Computed values

Y4Zn2Ge2AsN7 [Cm], close pair
functional: HSE
theoretical largest Eg near the Fermi energy: 1.324 eV
theoretical energy of the lowest unoccupied state relative to the highest occupied state: 1.324 eV

Na3InP2O8 [C2/m]
functional: evGW@r2SCAN
theoretical largest Eg near the Fermi energy: 7.196 eV
theoretical energy of the lowest unoccupied state relative to the highest occupied state: 7.196 eV

KTlSe2 [I4/mcm], neutral Ne interstitial, 32-atom cell
functional: GGA-PBEsol
theoretical largest Eg near the Fermi energy: 0.959 eV
theoretical energy of the lowest unoccupied state relative to the highest occupied state: 0.959 eV

Sr4Ba3O7 [Immm], S_O defect (site 4 of 4), 1 in 14
functional: AM05
theoretical largest Eg near the Fermi energy: 2.396 eV
theoretical energy of the lowest unoccupied state relative to the highest occupied state: 2.396 eV

SrCu2B2O6 [I4/mcm], Ag substituting for Cu, 1 in 8
functional: HSEsol
remark: not the ground state; doubtful
theoretical largest Eg near the Fermi energy: 2.288 eV

V2SiO5 [I4_1/amd], Al_Si defect, 1 in 4
functional: HSE
theoretical largest Eg near the Fermi energy: 1.345 eV
M_tot per cell: 15 μB
largest local magnetic moment (spin contribution): 1.628 μB

wurtz-kesterite ZnLi2GeSe4, Br_Se defect (site 3 of 4), 1 in 16
functional: HSE
theoretical largest Eg near the Fermi energy: 1.175 eV
theoretical energy of the lowest unoccupied state relative to the highest occupied state: 1.083 eV
M_tot per cell: 1 μB
largest local magnetic moment (spin contribution): 0.243 μB
experiment: undoped ZnLi2GeSe4 (Pc): band gap 2.5 eV (powder, diffuse reflectance)

Fe3Na3Se6HO23 [P1]
functional: PBE0
theoretical largest Eg near the Fermi energy: 1.901 eV
theoretical energy of the lowest unoccupied state relative to the highest occupied state: 1.037 eV
largest local magnetic moment (spin contribution): 4.175 μB

NaCuCdS2 [P3m1], Ag substituting for Cd, 1 in 9
functional: HSE
theoretical largest Eg near the Fermi energy: 1.380 eV
theoretical energy of the lowest unoccupied state relative to the highest occupied state: 0.000 eV

AcFePb2O6 [R3], Bi substituting for Pb (site 2 of 2), 1 in 6
functional: HISS
remark: doubtful: the moment doesn't fit the electron count, so bands are partly filled on this k-mesh
theoretical largest Eg near the Fermi energy: 1.659 eV
theoretical energy of the lowest unoccupied state relative to the highest occupied state: 0.000 eV
M_tot per cell: 14.5 μB
largest local magnetic moment (spin contribution): 4.234 μB

Zn3Cd4SeTe6 [R3m], Bi_Te defect (site 3 of 6), 1 in 18
functional: HSE
theoretical largest Eg near the Fermi energy: 0.697 eV
theoretical energy of the lowest unoccupied state relative to the highest occupied state: 0.000 eV

Al4GeSiO10 [Amm2], V_O^{0} defect (site 2 of 6), 48-atom cell
functional: r2SCAN+D3(BJ)
theoretical largest Eg near the Fermi energy: 2.583 eV
theoretical energy of the lowest unoccupied state relative to the highest occupied state: 2.583 eV